Computed values

Calculations on L10 NiPt [P4/mmm] with r²SCAN yield a net magnetization of 0.65 μB per atom. In experiments on Ni0.5Pt0.5 (alloy, Fm-3m), the saturation moment per atom is 0.22 μB (average moment per atom).

With DD-RSH-CAM, we obtain for cubic barium tin oxide a bandgap calculated with the DD-RSH-CAM functional of 3.85 eV. Experimentally, it has a band gap of 3.1 eV (perovskite).

Calculations on Na2Al2Si3O10 [Fdd2] with r²SCAN yield a calculated minimum vertical gap between the valence and conduction bands of 4.99 eV.

Calculations on the (100) surface of PrRhSi2 [Cmcm] with r²SCAN yield an E_vac − EF of 3.98 eV.